Computed values

1. TiNbCu₄ in No. 38, +1% isotropic strain within the (001) plane: PET-OMat-S (machine-learned potential) volume 13.9 Å³/atom
2. Li2RhIn in F-43m: PET-OMAD-S (machine-learned potential) volume 15.1 Å³/atom
3. Li₂SiO₃ in No. 36, -1.6% isotropic strain within the (100) plane: DFT-LDA volume 9.2 Å³/atom; vs lab value: unstrained Li2SiO3 (Cmc21): volume 9.84 Å³/atom (diffraction)
4. ordered Si₀.₅Ge₀.₅ in No. 8, under uniaxial strain of -2.4% in the [010] direction: Tersoff (force field) volume 21.0 Å³/atom
5. PtAl2 in I4/mmm, -1% biaxial strain in the (001) plane: PW91 volume 15.3 Å³/atom; vs lab value: unstrained PtAl2 (Fm-3m): volume 17.20 Å³/atom (diffraction)
6. CdZnSn₂O₆ in No. 146, +0.75% isotropic strain within the (101̄0) plane: SevenNet-l3i5 (machine-learned potential) volume 12.8 Å³/atom
7. HfSi2O6 in C222, at 2 GPa: CHGNet 0.3.0 (machine-learned potential) volume 16.9 Å³/atom
8. ordered Cd₀.₅Zn₀.₅Se in No. 156: r2SCAN+D3(BJ) volume 25.3 Å³/atom
9. LaNbO₄ in No. 115: MACE-MPA-0 (machine-learned potential) volume 12.8 Å³/atom; vs lab value: LaNbO4 (C2/c): volume 13.85 Å³/atom (diffraction)
10. TaNi₃GeSi₃ in No. 6, +1.5% isotropic strain within the (001) plane: GGA-PBEsol volume 13.4 Å³/atom
11. PbZrO₃ in No. 38, under uniaxial strain of -2% in the [010] direction: PET-OMat-S (machine-learned potential) volume 14.9 Å³/atom; vs lab value: unstrained PbZrO3 (Amm2): volume 14.36 Å³/atom (diffraction)
12. K₂MgZnH₆ in No. 225: PET-OMat-S (machine-learned potential) volume 12.2 Å³/atom
13. Hf₂Rh in No. 140: GGA-PBEsol volume 18.8 Å³/atom
14. PdSeS in No. 29, -1.5% isotropic strain within the (001) plane: rVV10 volume 20.8 Å³/atom
15. IrCo3Si8 in R-3m, at 4 GPa: GGA-PBEsol volume 12.9 Å³/atom
16. BiSbSe₂Te in No. 160, -0.75% isotropic strain within the (0001) plane: PET-OMat-S+D3(BJ) (machine-learned potential) volume 29.0 Å³/atom